Cu8Al (I4/mmm) / DFT (r2SCAN) / total magnetic moment per atom: 0.0 μB per atom
yttrium tungstate (Pba2) / DD-r2SCANH with spin-orbit coupling / computed E_gap: 7.4 eV
ScFeC2 (P4/nmm) / DFT (r2SCAN) / enthalpy of formation: -0.3 eV atom⁻¹
orthorhombic perovskite lanthanum indate / hybrid DFT (HSE06) / cell volume per atom: 14 A^3/atom [measured: volume = 13.97 Å³/atom (295 K, diffraction)]
YSiHBrF3 (Cmcm) / DFT (r2SCAN) / computed Kane energy at the minimum direct band gap: 5.40 eV
Na2NiBeGa4As3 (R3m) / DFT (r2SCAN) / total magnetic moment per atom: 0.0 μB per atom
Cs3VO4 (Pmmn), (001) surface / DFT (r2SCAN) / surface energy γ: 0.2 J/m2
Be18Al3CrO24 (P-31m) / r2SCAN+U (remark: the magnetic order is undecided) / largest atom-resolved magnetic moment: 2.49 μ_B / μ_0M: 0.10 T / energy of the lowest non-ferromagnetic order relative to the ferromagnetic state: -1 meV per magnetic atom
zinc-blende beryllium telluride / Meep, on r2SCAN with the gap of HSE06 / efficiency η of a metalens zone (λ = 532 nm): 73 %
Sc3TiRh4AsTe3 (I222) / r2SCAN+rVV10 / cell volume per atom: 19 A^3/atom
chromium dioxide (I4/m) / DFT (r2SCAN) / largest atom-resolved magnetic moment: 1.80 μ_B / μ_0M: 0.67 T / magnitude of the spin polarization at the Fermi level: 100 % / energy of the lowest non-ferromagnetic order relative to the ferromagnetic state: 53 meV per magnetic atom [measured: CrO2 (P42/mnm): saturation magnetisation = 0.647 T (298 K)]
PbCoGeO4 (P63) / r2SCAN+U (remark: the magnetic order is undecided) / largest atom-resolved magnetic moment: 2.50 μ_B / μ_0M: 0.00 T / energy of the lowest non-ferromagnetic order relative to the ferromagnetic state: -1 meV per magnetic atom
ScMo2C2H (Immm) / DFT (PBEsol) / enthalpy of formation: -0.4 eV atom⁻¹
BeB6C (C2/m) / DFT (r2SCAN) / mass per unit volume: 2.52 g/cm3 / energy above the convex hull of competing phases: -37 meV atom⁻¹ / atomization energy per atom: 6.26 eV atom⁻¹
Sc2Hf5N8 (I4/mmm) / DFT (r2SCAN) / mass per unit volume: 10.00 g/cm3 / energy above the convex hull of competing phases: 48 meV atom⁻¹ / atomization energy per atom: 7.16 eV atom⁻¹ / DOS at the Fermi level: 0.13 per eV per atom
TaMo3 (P4/mmm) / DFT (r2SCAN) / total magnetic moment per atom: 0.0 μB per atom
CaYMgSi2 (Pnma) / DFT (r2SCAN) / total magnetic moment per atom: 0.0 μB per atom
Mg2Zr2(TeO6)(BO3)2 (R3) / DFT (r2SCAN) / enthalpy of formation: -2.7 eV atom⁻¹
Ta6AlSn (Pm-3), (321) surface / DFT (PBEsol) / surface energy γ: 2.4 J/m2
TlYSe2 (R-3m) / r2SCAN+rVV10 / cell volume per atom: 29 A^3/atom
Tl2ReTcS4 (R-3) / r2SCAN+rVV10 / mass per unit volume: 7.50 g/cm3 / energy above the convex hull of competing phases: 0 meV atom⁻¹ / atomization energy per atom: 4.57 eV atom⁻¹
Mg3AlHfTi3N8 (R-3m) / DFT (PBEsol) / enthalpy of formation: -1.5 eV atom⁻¹
Mg4Te3Br2 (I-4m2) / hybrid DFT (HSE06) / computed E_gap: 3.3 eV
BaCaYInTe4 (P2/m) / DFT (r2SCAN) / enthalpy of formation: -1.6 eV atom⁻¹
InSn3Sb (Cc) / r2SCAN, with independent particles / film extinction coefficient at 365 nm: 2.96 / film refractive index at 365 nm: 3.28
Li2MgSnGeTe4 (R3m) / HSEsol / total magnetic moment per atom: 0.0 μB per atom
La2Y (Cmcm) / DFT (r2SCAN) / mass per unit volume: 5.64 g/cm3 / atomization energy per atom: 3.99 eV atom⁻¹ / DOS at the Fermi level: 1.30 per eV per atom
MgW6O12 (R3), temperature: 300 / Boltzmann equation in r2SCAN / Tr(κ_L)/3 at 300 K from DFT (r2SCAN) and the Boltzmann transport equation: 10.71 W/(m K) / lowest directional κ_L at 300 K (r2SCAN, phonon BTE): 8.46 W/(m K) / lattice thermal conductivity anisotropy ratio κ_max/κ_min at 300 K (BTE, r2SCAN): 1.80 / mean ratio of phonon line width to phonon frequency at 300 K (DFT-BTE, r2SCAN): 1.12 % / coherence fraction κ_C/(κ_P + κ_C) at 300 K from r2SCAN BTE calculations: 1.54 %
PrOs4B4 (P42/n), (110) surface / DFT (r2SCAN) / surface energy γ: 2.2 J/m2
CdSb2 (I4122), temperature: 600, bands: hse06, carriers: electrons, doping: 19 / AMSET without the carriers' screening of phonons (r2SCAN's bands fitted to HSE06's, with spin-orbit coupling) / electron POP scattering rate at 600 K (undoped crystal): 42.7 per ps / Seebeck coefficient calculated with AMSET at 600 K and an electron concentration of 10¹⁹ cm⁻³: -197 μV/K
YWC2 (Pnma) / DFT (r2SCAN) / cell volume per atom: 13 A^3/atom
LiCu2InS4 (I-4) / r2SCAN+rVV10 / mass per unit volume: 4.00 g/cm3 / energy above the convex hull of competing phases: 96 meV atom⁻¹ / atomization energy per atom: 3.72 eV atom⁻¹ / DOS at the Fermi level: 0.73 per eV per atom